Computed values

Mg2ZnO3 in P-3m1, No. 164, -3% strain applied along the [0001] axis | rigid-ion Morse (force field) (remark: without LO-TO splitting) | ω_max(Γ): 729 cm^-1
InGaN2 in P3m1, No. 156 | DFT (LDA) (remark: without LO-TO splitting) | ω_max(Γ): 665 cm^-1
Ge2SSe, sheet | CHGNet 0.3.0 (machine-learned potential) (remark: doubtful: it relaxed to a cell whose proportions differ from the given one's by over 8%; without LO-TO splitting) | ω_max(Γ): 234 cm^-1
In4P2AsSb in P-4m2, No. 115, 6 GPa | DFT (PBEsol) (remark: without LO-TO splitting) | ω_max(Γ): 333 cm^-1
Mn3Fe3Cd2 in P-6m2, No. 187 | PET-OMat-S (machine-learned potential) (remark: without LO-TO splitting) | ω_max(Γ): 237 cm^-1
Rb2GeF6 in P-3m1, No. 164 | DFT (PBE) (remark: without LO-TO splitting) | ω_max(Γ): 553 cm^-1
B2 CoSi | DFT (PBE) (remark: without LO-TO splitting) | ω_max(Γ): 276 cm^-1; vs experimental value: CoSi (B20 cubic, P213): highest zone-centre phonon 423.4 cm⁻¹ (single crystal, 40 K, inelastic neutron scattering)
Pb2PdO3 in Immm, No. 71 | MACE-MPA-0 (machine-learned potential) (remark: without LO-TO splitting) | ω_max(Γ): 497 cm^-1